DFT results

Mo2Se3Te [P3m1], +1.5% biaxial strain in the (0001) plane, other dimensions held by r2SCAN -> mean electron mass 0.71 m_e
AlRu [P-6m2], on the lattice of RuIr by PBE -> lowest optical phonon at the zone centre (negative if imaginary) 168.5 cm⁻¹
AlGaInN3 [P3m1] by PBEsol -> lattice constant a 3.266 Å, lattice constant c 16.06 Å, density 5.676 g/cm³, mean distance to the nearest neighbour 1.963 Å
SnCdS2 [P4mm] by PBEsol (remark: doubtful) -> density of states within about 0.2 eV of the Fermi level 0.162 states/eV per atom
MoIrO5 [Pmma] by optB88-vdW -> volume 11.7 Å³/atom
calcite-type AlBO3, +3% biaxial strain in the (0001) plane by r2SCAN (remark: without LO-TO splitting) -> top optical phonon 1199 cm-1
TiCaSiO5 [C2/c], +3% biaxial strain in the (100) plane by PBEsol -> volume 12.1 Å³/atom; vs experimental value: unstrained TiCaSiO5 (C2/c): volume = 12.44 Å³/atom (diffraction)
ordered ZnTe0.75S0.25 [Cm], +2% uniaxial strain along [010] by CHGNet 0.3.0 (machine-learned potential) -> volume 27.6 Å³/atom
VTa2MoO8 [Cm] by HSEsol -> largest spin moment on one atom 1.692 μB
ZrNb3CN3 [Pm], +1.2% biaxial strain in the (001) plane by PBEsol -> longest distance from Zr to its first shell of neighbours 2.298 Å, strain normal to the (001) plane -0.660 %
Sn2CdGeO4 [Cm] by rev-vdW-DF2 -> mean electron mass 0.90 m_e
In2ZnSe4 [Aem2], +1.2% biaxial strain in the (001) plane by PET-MAD-S 1.6 (machine-learned potential) -> volume 27.7 Å³/atom; vs experimental value: unstrained In2ZnSe4 (I-4): volume = 26.60 Å³/atom (diffraction)
MoSeTe [P-6m2] by PBE+D3(BJ) -> volume 21.8 Å³/atom
Zr2CN [P4/mmm] by r²SCAN+SOC (remark: doubtful: it includes the strain energy of another functional's geometry) -> energy of formation -1.56 eV/atom
Pt2NiCa7O12 [R32] by PBE+U -> largest spin moment on one atom 1.770 μB
InCu3 [P-3m1] by PW91 (remark: doubtful) -> density of states within about 0.2 eV of the Fermi level 0.310 states/eV per atom
C5Si [P-3m1] by PET-MAD-S 1.6 (machine-learned potential) -> bulk modulus 343 GPa
VZr2HfN4 [Pmm2] by HSE06 -> theoretical band gap 0.00 eV
Al2V8C3N3 [P3m1], on the lattice of Ti8Al2C3N3 by PBE -> density of states within about 0.4 eV of the Fermi level 0.655 states/eV per atom
Janus SnSSe, +3.6% uniaxial strain along [11-20] by PBE+D3(BJ) (remark: doubtful) -> mean electronic relative permittivity 10.81, long-wavelength refractive index (mean over directions) 3.288
ordered InSb0.5As0.5 [P3m1] by PBE+D3(BJ) -> energy of formation -0.07 eV/atom
Ga2AgTi [Fm-3m], on the lattice of TiAgAl2 by SCAN -> density of states within about 0.2 eV of the Fermi level 0.859 states/eV per atom, mean Fermi velocity 3.041 10⁵ m/s
Sn2FeNiSm [I-4m2] by MACE-MPA-0 (machine-learned potential) -> lowest optical phonon at the zone centre (negative if imaginary) 33.29 cm⁻¹
γ-Si3N4 [Fd-3m] by PBEsol (remark: without LO-TO splitting) -> top optical phonon 953 cm-1; vs experimental value: Si3N4 (beta, P63/m): highest zone-centre phonon = 1045 cm⁻¹ (ceramic, 300 K, micro-Raman)